Computed values

germanium difluoride (Pnma), +3% uniaxial strain along [010]
functional: rev-vdW-DF2
lattice parameter a: 8.285 Å
b: 5.469 Å
cell length c: 4.289 Å
crystallographic density D<sub>x</sub>: 3.781 g/cm^3
mean NN distance: 1.903 Å
shortest F–neighbor distance in the first coordination shell: 1.853 Å
experimental value: unstrained GeF2 (orthorhombic, P212121): density = 3.64 g/cm³ (298 K)

RbScCuN2 (P-4m2), +1.8% shear strain between [100] and [001]
functional: MACE-MPA-0 (machine-learned potential)
E<sub>strained</sub> − E<sub>unstrained</sub>: 0.120 meV per atom
shear component of the stress tensor: 0.110 GPa

WMo2ReS8 (P3m1), +0.5% biaxial strain in the (0001) plane
functional: PBE+D3(BJ)
average volume per atom: 17.3 Å^3/atom

O<sub>6</sub>Sc<sub>2</sub>SrTi (R32)
functional: SevenNet-l3i5 (machine-learned potential)
remark: without LO-TO splitting
highest-frequency Γ mode without LO–TO splitting: 726 cm-1

CaPt<sub>5</sub> (P6/mmm), -1% biaxial strain in the (11-20) plane
functional: DFT (PBEsol)
lattice parameter a: 5.287 Å
cell length c: 4.328 Å
crystallographic density D<sub>x</sub>: 15.94 g/cm^3
mean NN distance: 2.709 Å
shortest Pt–neighbor distance in the first coordination shell: 2.643 Å
longest center-to-vertex distance in the Pt coordination polyhedron: 2.682 Å
experimental value: unstrained CaPt5 (P6/mmm): a = 5.322, c = 4.368 Å

AsO<sub>4</sub>P (Pnma), -3% biaxial strain in the (100) plane, other dimensions held
functional: r2SCAN+D3(BJ)
remark: doubtful
average electron effective mass: 1.20 m₀

L12 Pd3Au (Pm-3m)
functional: DFT (PBE)
DOS near E<sub>F</sub> (about ±0.2 eV): 1.318 states/eV per atom

Ag<sub>3</sub>Co<sub>3</sub>Sn<sub>2</sub> (R-3m)
functional: PET-OMat-S (machine-learned potential)
average volume per atom: 16.1 Å^3/atom

B1 zinc oxide, +1% biaxial strain in the (001) plane, other dimensions held
functional: WC
computed VBM–CBM gap: 0.74 eV
experimental value: unstrained ZnO (hexagonal): band gap = 3.2 eV (300 K, direct)

gallium telluride (R3m)
functional: r2SCAN+D3(BJ)
crystallographic density D<sub>x</sub>: 5.398 g/cm^3
mean NN distance: 2.545 Å
lattice parameter a: 4.070 Å
cell length c: 25.39 Å
⟨d<sub>NN</sub>⟩ (Te site, 3-fold coordination): 2.665 Å
experimental value: GaTe (monoclinic, C2/m): density = 5.44 g/cm³

CHf<sub>2</sub>N (C2/m), R-3m order
functional: r2SCAN+rVV10
remark: doubtful: it includes the strain energy of another functional's geometry
configurational energy (C2/m ordering taken as zero): -8.343 meV per atom

La<sub>2</sub>O<sub>7</sub>ScTa (Cmmm)
functional: RPBE
hole effective mass (harmonic mean over directions): 1.492 m₀

Si<sub>2</sub>TiV (Pmmm)
functional: DFT (PBE)
average volume per atom: 13.8 Å^3/atom

1T-PtSe2 (P-3m1), +1.2% biaxial strain in the (0001) plane
functional: DFT-LDA
DOS near E<sub>F</sub> (about ±0.2 eV): 0.256 states/eV per atom

As<sub>2</sub>Pd (I4/mmm)
functional: vdW-DF-C09
DOS near E<sub>F</sub> (about ±0.2 eV): 0.434 states/eV per atom
average v<sub>F</sub>: 7.631 10⁵ m/s

Mg<sub>2</sub>NbO<sub>6</sub>Sc (P4/mmm)
functional: PW91
E<sub>f</sub>: -2.46 eV per atom